Simulation summary

monoclinic Cr2Ta2CN3 (space group C2/m, No. 12) by DFT-PBE -> N(E) within ~0.2 eV of EF 0.373 states/eV per atom
orthorhombic TiHfGe2Si2 (space group F222, No. 22) by MACE-MPA-0 (machine-learned potential) -> lowest Γ-point phonon frequency excluding acoustic modes (imaginary reported as negative) 99.58 cm^-1
tetragonal La2PN (space group P4/mmm, No. 123) by DFT-PBE -> lowest Γ-point phonon frequency excluding acoustic modes (imaginary reported as negative) -206.8 cm^-1
Zr2N2O (space group I4/mmm) by MACE-MPA-0 (machine-learned potential) -> B0 131 GPa
monoclinic Ni2MnAg6O6 (space group C2/c, No. 15) by PBE+U -> a-axis lattice constant 12.45 angstrom, unit-cell parameter b 12.03 angstrom, cell parameter along the c axis 6.697 angstrom, cell angle beta (conventional cell) 109.3 degrees
Pb2InNbO6 (space group Pmm2) by rev-vdW-DF2 -> mh* (harmonic average over directions) 0.744 m_0
orthorhombic PtCoSi2 (space group Pmn2_1, No. 31) by DFT-r2SCAN -> calculated band gap Eg 0.00 eV
Nb5CN4 (space group R-3m), at 20 GPa by DFT-r2SCAN -> a-axis lattice constant 3.077 angstrom, cell parameter along the c axis 37.56 angstrom, ρ_calc 8.612 g/cm^3, nearest-neighbor distance averaged over all atoms 2.159 angstrom, minimum first-shell coordination distance d_min of N 2.155 angstrom, longest N–neighbour distance in the first coordination sphere 2.224 angstrom
rhombohedral chromium(III) telluride (space group R-3, No. 148) by DFT (LDA) -> formation energy per atom -0.06 eV/atom
rhombohedral titanium(III) oxide (space group R-3m, No. 166) by GFN1-xTB (tight binding) (remark: doubtful: it relaxed to a cell whose proportions differ from the given one's by over 8%) -> calculated band gap Eg 0.83 eV; vs experimental value: Ti2O3 (corundum, R-3c): band gap = 0.2 eV (298 K)
rhombohedral Si7C6Ge (space group R3m, No. 160) by GFN1-xTB (tight binding) -> lowest Γ-point phonon frequency excluding acoustic modes (imaginary reported as negative) 39.87 cm^-1
orthorhombic ZnCaAsI (space group Pmm2, No. 25) by DFT-PBEsol -> ρ_calc 3.763 g/cm^3, nearest-neighbor distance averaged over all atoms 2.648 angstrom, a-axis lattice constant 4.283 angstrom, unit-cell parameter b 4.770 angstrom, cell parameter along the c axis 6.637 angstrom, average of the 4 shortest interatomic distances from the Ca site 2.940 angstrom
cubic Nb2Zr (space group Fd-3m, No. 227) by DFT-r2SCAN -> N(E) within ~0.2 eV of EF 1.868 states/eV per atom
orthorhombic PdHfSi2 (space group Pmc2_1, No. 26) by PET-OMat-S (machine-learned potential) -> B0 127 GPa
tetragonal magnesium antimonate (space group P4_2/mnm, No. 136), biaxially strained by +3% in the (001) plane, cell otherwise fixed by DFT-PBE -> nearest-neighbor distance averaged over all atoms 2.033 angstrom, minimum first-shell coordination distance d_min of Sb 2.018 angstrom, longest Sb–neighbour distance in the first coordination sphere 2.084 angstrom
rhombohedral CrTaCN (space group R3m, No. 160) by DFT-PBE -> average Fermi velocity 5.368 10⁵ m/s, largest atomic spin magnetic moment 2.307 Bohr magnetons
B1 calcium sulfide by DFT-PBE -> mean atomic volume 23.2 Å³ per atom; vs experimental value: volume = 23.03 Å³/atom (diffraction)
monoclinic GeBiSbTe4 (space group C2/m, No. 12), (001) biaxial strain, ε = -1.6% by MACE-MPA-0 (machine-learned potential) -> mean atomic volume 30.9 Å³ per atom
cubic Hg3PO4I (space group P2_13, No. 198) by revTPSS -> calculated band gap Eg 1.92 eV
rhombohedral HgNaBr2 (space group R-3m, No. 166) by DFT-r2SCAN -> mean atomic volume 28.5 Å³ per atom
LaVO2S (space group P4/mmm) by DFT-r2SCAN -> N(E) within ~0.2 eV of EF 0.401 states/eV per atom, spin polarization ratio near the Fermi energy 84.15 %
tetragonal Cd4Sc (space group I4/m, No. 87) by PW91 -> D(EF) 0.521 states/eV per atom
matlockite (PbFCl) (space group P4/nmm) by DFT-r2SCAN -> mean atomic volume 20.0 Å³ per atom; vs experimental value: volume = 20.32 Å³/atom (diffraction)
tetragonal Hf2GeSiO8 (space group I-4, No. 82) by DFT-PBE -> effective mass of electrons 1.23 m_0
orthorhombic AlGaO3 (space group Pmn2_1, No. 31) by MACE-MPA-0+D3(BJ) (machine-learned potential) -> formation energy per atom -2.52 eV/atom
rhombohedral CdPbSeTe (space group R3m, No. 160), uniaxial strain ε = -3% along [11-20] by DFT-PBEsol -> strain energy Es 4.268 meV/atom, tension-positive uniaxial stress -1.629 GPa
low cristobalite (silica) by non-SCC DFTB (tight binding) -> mean atomic volume 13.5 Å³ per atom; vs experimental value: volume = 14.35 Å³/atom (diffraction)
tetragonal ZrHf3O8 (space group P-4m2, No. 115), (001) biaxial strain, ε = +2.4% by PBE0@PBE -> calculated band gap Eg 6.64 eV
monoclinic VTa3O10 (space group Pm, No. 6), 10 GPa by PET-OMAD-S (machine-learned potential) -> mean atomic volume 12.7 Å³ per atom
tetragonal MoWO6 (space group P4/mmm, No. 123), 15 GPa by DFT (LDA) (remark: doubtful) -> N(E) within ~0.2 eV of EF 0.075 states/eV per atom
trigonal MoWS2Te2 (space group P3m1, No. 156), biaxially strained by +4.5% in the (0001) plane, cell otherwise fixed by HSE06@PBE -> calculated smallest direct gap 1.524 eV
ZrSi2O6 (space group C222), +1.5% biaxial strain in the (001) plane by DFT-PBEsol -> calculated band gap Eg 4.94 eV